1. C8N4S8 (P-1), gap: HSE06, wavelength: 589, thickness: 500: an independent-particle absorption spectrum (r2SCAN+D4, shifted to HSE06's gap) calculated offset of the absorption edge above Eg 0.12 eV, variation of the optical absorption onset with polarisation 0.23 eV, optical absorption coefficient α at 589 nm 29.75 per μm, maximum theoretical power conversion efficiency (PCE) of a solar absorber layer 500 nm thick 27.5 %, index of refraction at 589 nm 2.33, birefringence at 589 nm 1.770
2. LiTaMoO6 (P21212), gap: HSE06, wavelength: 589, thickness: 500: an independent-particle absorption spectrum (r2SCAN+rVV10, shifted to HSE06's gap) calculated offset of the absorption edge above Eg 0.05 eV, variation of the optical absorption onset with polarisation 0.05 eV, optical absorption coefficient α at 589 nm 0.00 per μm, maximum theoretical power conversion efficiency (PCE) of a solar absorber layer 500 nm thick 0.0 %, reciprocal dispersive power 26.6
3. ZnSnF6 (R-3), gap: HSE06, wavelength: 589, thickness: 500: an independent-particle absorption spectrum (r2SCAN, shifted to HSE06's gap) calculated offset of the absorption edge above Eg 0.65 eV, variation of the optical absorption onset with polarisation 0.03 eV, optical absorption coefficient α at 589 nm 0.00 per μm, maximum theoretical power conversion efficiency (PCE) of a solar absorber layer 500 nm thick 0.0 %, reciprocal dispersive power 79.9
4. Li2Sn3O7 (C2/m), gap: HSE06, wavelength: 589, thickness: 500: an independent-particle absorption spectrum (r2SCAN+rVV10, shifted to HSE06's gap) calculated offset of the absorption edge above Eg 0.24 eV, variation of the optical absorption onset with polarisation 0.50 eV, optical absorption coefficient α at 589 nm 0.00 per μm, maximum theoretical power conversion efficiency (PCE) of a solar absorber layer 500 nm thick 0.0 %, index of refraction at 589 nm 1.88, birefringence at 589 nm 0.120
5. Ca2Si (Fm-3m), gap: HSE06, wavelength: 589, thickness: 500: an independent-particle absorption spectrum (r2SCAN, shifted to HSE06's gap) calculated offset of the absorption edge above Eg 0.04 eV, index of refraction at 589 nm 2.95, birefringence at 589 nm 0.000; vs measured: Ca2Si (Pnma): refractive index = 3.53 (film, transmission and reflection spectra)
6. LaB3O6 (C2/c), gap: HSE06, wavelength: 589, thickness: 500: an independent-particle absorption spectrum (r2SCAN, shifted to HSE06's gap) calculated offset of the absorption edge above Eg 0.03 eV, variation of the optical absorption onset with polarisation 0.16 eV, optical absorption coefficient α at 589 nm 0.00 per μm, maximum theoretical power conversion efficiency (PCE) of a solar absorber layer 500 nm thick 0.0 %, reciprocal dispersive power 77.1
7. LiSbS2 (Pnma), gap: HSE06, wavelength: 589, thickness: 500: an independent-particle absorption spectrum (r2SCAN+D4, shifted to HSE06's gap) calculated offset of the absorption edge above Eg 0.08 eV, variation of the optical absorption onset with polarisation 0.29 eV, optical absorption coefficient α at 589 nm 0.00 per μm, maximum theoretical power conversion efficiency (PCE) of a solar absorber layer 500 nm thick 12.7 %
8. K2SnGe2O7 (C2/c), gap: HSE06, wavelength: 589, thickness: 500: an independent-particle absorption spectrum (r2SCAN, shifted to HSE06's gap) calculated offset of the absorption edge above Eg 0.22 eV, index of refraction at 589 nm 1.76, birefringence at 589 nm 0.030
9. Mg4FeH6 (Cmmm), gap: HSE06, wavelength: 589, thickness: 500: an independent-particle absorption spectrum (r2SCAN, shifted to HSE06's gap) calculated offset of the absorption edge above Eg 0.17 eV, variation of the optical absorption onset with polarisation 0.53 eV
10. Li6LuSb3 (R-3m), gap: HSE06, wavelength: 589, thickness: 500: an independent-particle absorption spectrum (r2SCAN+rVV10, shifted to HSE06's gap) calculated offset of the absorption edge above Eg 0.99 eV, variation of the optical absorption onset with polarisation 0.03 eV, optical absorption coefficient α at 589 nm 20.23 per μm, maximum theoretical power conversion efficiency (PCE) of a solar absorber layer 500 nm thick 5.8 %, index of refraction at 589 nm 3.89, birefringence at 589 nm 0.458
11. LuMoO4(OH) (P21/c), gap: HSE06, wavelength: 589, thickness: 500: an independent-particle absorption spectrum (r2SCAN, shifted to HSE06's gap) calculated offset of the absorption edge above Eg 0.07 eV, index of refraction at 589 nm 2.09, birefringence at 589 nm 0.066
12. NaSn3SbTe5 (R3m), gap: HSE06, wavelength: 589, thickness: 500: an independent-particle absorption spectrum (r2SCAN+rVV10, shifted to HSE06's gap) calculated offset of the absorption edge above Eg 0.19 eV, variation of the optical absorption onset with polarisation 0.24 eV, optical absorption coefficient α at 589 nm 92.71 per μm, maximum theoretical power conversion efficiency (PCE) of a solar absorber layer 500 nm thick 4.4 %, index of refraction at 589 nm 5.44, birefringence at 589 nm 0.973
13. Ba7O2H7Cl3 (R3m), gap: HSE06, wavelength: 589, thickness: 500: an independent-particle absorption spectrum (r2SCAN+rVV10, shifted to HSE06's gap) calculated offset of the absorption edge above Eg 1.60 eV, variation of the optical absorption onset with polarisation 0.73 eV, optical absorption coefficient α at 589 nm 0.00 per μm, maximum theoretical power conversion efficiency (PCE) of a solar absorber layer 500 nm thick 3.4 %, index of refraction at 589 nm 1.96, birefringence at 589 nm 0.041
14. NaBaP (P-62m), gap: HSE06, wavelength: 589, thickness: 500: an independent-particle absorption spectrum (r2SCAN+rVV10, shifted to HSE06's gap) calculated offset of the absorption edge above Eg 0.12 eV, index of refraction at 589 nm 3.25, birefringence at 589 nm 0.110
15. C8H6O4S2 (P-1), gap: HSE06, wavelength: 589, thickness: 500: an independent-particle absorption spectrum (r2SCAN+D4, shifted to HSE06's gap) calculated offset of the absorption edge above Eg 0.01 eV, optical absorption coefficient α at 589 nm 0.00 per μm, maximum theoretical power conversion efficiency (PCE) of a solar absorber layer 500 nm thick 9.6 %, index of refraction at 589 nm 2.04, birefringence at 589 nm 0.709
16. PbHfO3 (R3c), gap: HSE06, wavelength: 589, thickness: 500: an independent-particle absorption spectrum (r2SCAN, shifted to HSE06's gap) calculated offset of the absorption edge above Eg 0.00 eV, variation of the optical absorption onset with polarisation 0.00 eV, optical absorption coefficient α at 589 nm 0.00 per μm, maximum theoretical power conversion efficiency (PCE) of a solar absorber layer 500 nm thick 0.0 %, index of refraction at 589 nm 2.36, birefringence at 589 nm 0.022